Simulation summary

[r2SCAN] 6H-SiC, 2.5 GPa: atomic volume = 10.2 Å3/atom; vs lab value: SiC (6-layer polytype, P63mc) at ambient pressure: volume = 10.36 Å³/atom (diffraction)
[HSE06] MoNbHf₄ [Cmmm]: atomic volume = 20.5 Å3/atom
[PET-OMat-S (machine-learned potential)] ZrLuYP₃ [Cmcm]: atomic volume = 20.6 Å3/atom
[r2SCAN] AuTa [P4/nmm]: atomic volume = 17.6 Å3/atom
[r2SCAN] Nb₂InLuO₈ [Cm]: atomic volume = 14.5 Å3/atom
[r2SCAN] Ba2Ag8ZnHg [P-6m2]: atomic volume = 22.8 Å3/atom
[r2SCAN+SOC] Zn₂Pd₂La₄BC [I4/mmm]: atomic volume = 23.3 Å3/atom
[PBEsol] BaAg3Ga [I4mm]: atomic volume = 23.2 Å3/atom
[LDA] Zr3PdZn2 [P4/mmm]: atomic volume = 17.3 Å3/atom
[r2SCAN] Pb3CdSn2Se6 [Amm2]: atomic volume = 27.9 Å3/atom
[LDA] Au₂Pt₄CdMg₅ [I4/mmm], 5 GPa: atomic volume = 15.3 Å3/atom
[Stillinger-Weber (force field)] zinc-blende ZnSe [F-43m], -3% uniaxial strain along [111]: atomic volume = 22.5 Å3/atom; vs lab value: unstrained ZnSe (F-43m): volume = 22.76 Å³/atom (diffraction)
[rMS-RPBEl] Y3Au2Ga [P4/mmm], +1.5% uniaxial strain along [100]: atomic volume = 23.3 Å3/atom
[TM] TaTlLiKSe₄ [I222]: atomic volume = 26.7 Å3/atom
[LAK] Mg₂BN₂Br [C2/c]: atomic volume = 15.6 Å3/atom
[r2SCANh+SOC] HgZn3S3Te [R3m], +0.8% uniaxial strain along [1-100]: atomic volume = 23.0 Å3/atom
[PBEsol] CoSc₂ [I4/mcm]: atomic volume = 17.8 Å3/atom; vs lab value: volume = 19.04 Å³/atom (diffraction)
[r2SCAN] Zn₃Hg₂Cd₃S₈ [P3m1]: atomic volume = 23.3 Å3/atom
[r2SCAN] Hg₅CdSe₂Te₄ [Cm], 1 GPa: atomic volume = 32.6 Å3/atom
[PBEsol] Sn₂WZrS₈ [C2/m]: atomic volume = 22.7 Å3/atom
[SevenNet-l3i5+D3(BJ) (machine-learned potential)] GaAsSiTe [P3m1]: atomic volume = 25.6 Å3/atom
[HISS+SOC] Co₃IrRu₂Ta₂ [C2/m]: atomic volume = 13.3 Å3/atom
[r2SCAN+rVV10] CuYP₂ [I4̄m2]: atomic volume = 17.4 Å3/atom; vs lab value: CuYP2 (Cmme): volume = 17.13 Å³/atom (diffraction)
[r2SCAN+D3(BJ)] GaBa₂O₃Cl [P4/nmm]: atomic volume = 17.5 Å3/atom
[SevenNet-0 (machine-learned potential)] ZnSc₂GeO₆ [R3̄]: atomic volume = 11.2 Å3/atom
[PBEsol] AlCa₃O [Pm3̄m], uniaxial [110] strain of +1% (remark: doubtful: the k-mesh, or the interpolation on it, may be too coarse): atomic volume = 22.0 Å3/atom
[r2SCAN] Al₄NiRhRu₂ [Pmm2], uniaxial [100] strain of -1%: atomic volume = 12.8 Å3/atom
[rMS-RPBEl] Ti₅Si [R32]: atomic volume = 16.4 Å3/atom
[PBEsol] KTaO3 [Pm-3m], started as P4mm: atomic volume = 12.7 Å3/atom; vs lab value: volume = 12.69 Å³/atom (298 K, diffraction)
[PBEsol] InGa2 [I41/amd]: atomic volume = 20.7 Å3/atom
[r2SCAN] Ca₂NH [P3̄m1]: atomic volume = 16.2 Å3/atom; vs lab value: Ca2NH (Fd-3m): volume = 16.28 Å³/atom (293 K, diffraction)
[LDA] AlGa₂BN₄ [P3m1]: atomic volume = 9.6 Å3/atom